- Au2In2Bi (P3m1): LDA (VWN) calculated band gap 0.00 eV
- Si3H (No. 164): GW (G0W0 from PBEsol) calculated band gap 1.47 eV
- cesium lead cadmium bromide Cs2PbCdBr6 (No. 25): r2SCAN+rVV10 calculated band gap 0.99 eV
- Cu4CoNiSn2 intermetallic (No. 38), +2.4% strain along the [001] axis, no transverse cell relaxation: DFT (PBE) calculated band gap 0.00 eV
- In2Ga2SSe3 (No. 156), biaxial ε_∥ = +1%, (0001) plane: PBE+D3(BJ) calculated band gap 0.28 eV
- Hf2SnSiO8 (No. 2), biaxial ε_∥ = +1%, (010) plane: DFT (PBEsol) calculated band gap 2.87 eV
- barium tin bromide BaSnBr4 (No. 129): GLLB-SC calculated band gap 4.24 eV
- titanium hafnium oxide TiHfO4 (No. 65), fixed SnHfO4 cell: HSE06 hybrid DFT calculated band gap 3.45 eV [measured: TiHfO4 (orthorhombic, Pbcn): optical gap 3.42 eV (film, annealed, indirect allowed transition, XPS Hf:Ti 0.38:0.62, optical absorption)]
- ruthenium nickel silicide RuNiSi2 (No. 4), fixed RuNiGe2 cell: r2SCAN meta-GGA calculated band gap 0.00 eV
- alpha-Bi2SeO5: optB88-vdW calculated band gap 2.75 eV
- calcium cadmium tin fluoride Ca2CdSnF8 (No. 99), fixed Ca2PbSnF8 cell: DFT-LDA calculated band gap 2.06 eV
- Cr2IBr5, free-standing 2D crystal, strained +2% along both in-plane axes: DFT (PBEsol) calculated band gap 1.38 eV
- Sr2ZrLaO6 (Fm-3m): PW91 calculated band gap 0.00 eV
- SnO2 (Fd-3m): HSEsol calculated band gap 3.09 eV [measured: SnO2 (tetragonal, P42/mnm): band gap 3.54 eV (300 K)]
- Al7P4As3 (No. 160), R3m-ordered, unlike-pair fraction 43%: DFT-LDA calculated band gap 1.29 eV
- Al2PAs (No. 156), [0001] axis strained uniaxially by -1.6%: GW (G0W0 from PBE) calculated band gap 2.37 eV
- NiO (R-3m): DFT (PBEsol) (remark: doubtful) calculated band gap 0.70 eV [measured: band gap 3.5 eV (4 K, optical reflectivity)]
- anatase HfO2: PBE0 calculated band gap 6.81 eV [measured: HfO2 (phase not stated): band gap 5.65 eV (300 K)]
- HgZn7Te8 (Pm): HSE06@PBE calculated band gap 1.63 eV
- Mg3ZnO4 (P3m1): LDA (VWN) calculated band gap 2.19 eV
- Cr2MoCN2 (No. 38), at p = 6 GPa: r2SCAN meta-GGA calculated band gap 0.00 eV
- Ga4As3Sb (No. 160), biaxial ε_∥ = -2.4%, (0001) plane: DFT-LDA calculated band gap 0.00 eV [measured: GaAs0.75Sb0.25 (alloy, F-43m): band gap 1.08 eV (film, 300 K, photoemission)]
- aluminum tantalum niobium oxide Al2TaNbO8 (No. 8), biaxial ε_∥ = -1.5%, (001) plane: HSE06@PBE calculated band gap 5.65 eV
- YBa2Cu3O7 (Pmmm), +2% uniaxial strain along [100]: r2SCAN meta-GGA calculated band gap 0.00 eV